Crystal & System & Method & Mean atomic volume [Å³/atom] & expt. \\
\hline
antiperovskite Na₃OCl & biaxial ε∥ = +0.5%, (001) plane & optB86b-vdW & 18.2 & unstrained Na3OCl (Pm-3m): volume 18.18 Å³/atom (diffraction) \\